DFT results

Formula, Symmetry, Case, Method, Volume [Å³ per atom], experiment
monoclinic Ca3V2O8 (calcium orthovanadate), "C2/m, no. 12", -, PET-OMat-S (machine-learned potential), 13.7, -
tetragonal Ba2NaSbO, "P4/mmm, no. 123", -, PBEsol, 27.7, -
dolomite MgCaC2O6, "R-3, no. 148", +1% [0001] uniaxial strain, vdW-DF3-opt1, 10.6, "unstrained MgCaC2O6 (R-3): volume = 10.67 Å³/atom (297 K, diffraction)"
tetragonal Ti2Ru, "I4/mmm, no. 139", -, HISS, 15.0, -